[LDA] ReSTe (P63mc): formation enthalpy = -0.12 eV/atom
[PBEsol] ilmenite-type NiTiO3 (remark: not the ground state): formation enthalpy = -2.13 eV/atom; vs experiment: formation enthalpy = -287.35 kcal/mol (298 K)
[BEEF-vdW] Ti3Mo5 (No. 65) (remark: doubtful: it includes the strain energy of another functional's geometry): formation enthalpy = -0.06 eV/atom
[r2SCAN] Ti2Ta2Cr2C3 (No. 12): formation enthalpy = -0.44 eV/atom
[SevenNet-l3i5 (machine-learned potential)] Mo3Co3Ru2 (Pmm2): formation enthalpy = 0.13 eV/atom
[HSE06] RbLiPbF6 (No. 149): formation enthalpy = -2.50 eV/atom
[PBEsol] HfW2N (P4/nmm): formation enthalpy = -0.88 eV/atom
[r2SCAN] GaIn3P2Sb2 (No. 38): formation enthalpy = -0.25 eV/atom
[MS2] HfZr2TiS8 (C222) (remark: doubtful: it includes the strain energy of another functional's geometry): formation enthalpy = -1.49 eV/atom
[vdW-DF-cx] Pb3SnSe4 (No. 12): formation enthalpy = -0.60 eV/atom
[r2SCAN] BaReF6 (R-3) (remark: doubtful: it includes the strain energy of another functional's geometry): formation enthalpy = -3.04 eV/atom
[r2SCAN+rVV10] TaW2Re4 (No. 107) (remark: doubtful: it includes the strain energy of another functional's geometry): formation enthalpy = 0.02 eV/atom
[MACE-MPA-0 (machine-learned potential)] Ti3NbFe (No. 12): formation enthalpy = -0.11 eV/atom
[r2SCAN+rVV10] MoVGaC (No. 164): formation enthalpy = -0.39 eV/atom
[PET-OMat-S (machine-learned potential)] Rb2InBiCl6 (Fm-3m): formation enthalpy = -1.53 eV/atom
[LDA] PtCo2Ni2Si10 (No. 160): formation enthalpy = -0.53 eV/atom
[SevenNet-0 (machine-learned potential)] Cu2Al2SeTe3 (No. 5): formation enthalpy = -0.43 eV/atom
[r2SCAN+rVV10] MnSi6 (No. 63) (remark: doubtful: it includes the strain energy of another functional's geometry): formation enthalpy = 0.39 eV/atom
[PBEsol] NbMoSn2S8 (No. 12): formation enthalpy = -0.60 eV/atom
[RPA@r2SCAN] SnSe (No. 166): formation enthalpy = -0.40 eV/atom; vs experiment: SnSe (Pnma): formation enthalpy = -91 kJ/mol (298 K, thermochemical tables)
[MACE-MPA-0 (machine-learned potential)] TaRh6Al5 (No. 65): formation enthalpy = -0.97 eV/atom
[PBEsol] Ti6InBi (No. 200): formation enthalpy = -0.18 eV/atom
[PBEsol] Pd3In2 (No. 164): formation enthalpy = -0.37 eV/atom
[RPA@r2SCAN] Hf3CoNi2Si3 (P3m1): formation enthalpy = -0.20 eV/atom